Compound, Space group, Case, Functional, Remark, Result, observed
RbMoF₆, No. 148, -, DFT-PBEsol, -, lowest optical phonon frequency at Γ (imaginary shown as negative) 36.30 cm^-1, -
ReNi₈, No. 139, -, DFT-PBEsol, -, lowest optical phonon frequency at Γ (imaginary shown as negative) 155.3 cm^-1, -
Ga₂AlAsS₃, No. 8, -, MS2, -, volume per atom 22.7 Å^3/atom, -
MoTlOCl₄, No. 5, -1.5% biaxial strain in the (100) plane, r2SCAN+rVV10, -, magnetic moment per atom 0.14 μB per atom, -
KN₃, No. 166, -, DFT-PBEsol, -, volume per atom 20.0 Å^3/atom, KN3 (I4/mcm): volume = 16.62 Å³/atom (diffraction)
SnTiSiGeO7, P1, on the lattice of SnHfSiGeO7, DFT-HSE06, without LO-TO splitting, maximum zone-center phonon frequency (no LO-TO splitting) 904 cm^-1, -
CdHg2Zn2Te5, I-4m2, -, MACE-MPA-0 (machine-learned potential), -, lowest optical phonon frequency at Γ (imaginary shown as negative) 23.09 cm^-1, -
Al₂GeTe, No. 122, -, DFT-r2SCAN, -, static dielectric constant κ 12.4, -
Ba3MgC4N8, R-3m, -, TM, doubtful: the cell and its end members may not have kept one structure, alloy formation enthalpy from the R-3m parent compounds MgCN₂ and BaCN₂ 73.67 meV/atom, -
Al₂In₂AsSb₃, No. 5, -, DFT-PBEsol, -, volume per atom 30.0 Å^3/atom, -
Ca₃GaO, No. 221, -, optB88-vdW, -, density of states N(E) averaged over approximately EF ± 0.2 eV 0.746 states/eV per atom, -
Rh₂Co₃Ni, No. 12, +1% uniaxial strain along [001], DFT-HSE06, -, density of states N(E) averaged over approximately EF ± 0.2 eV 0.316 states/eV per atom; DOS spin polarization near EF -18.90 %; maximum site-projected spin moment 2.314 Bohr magnetons, -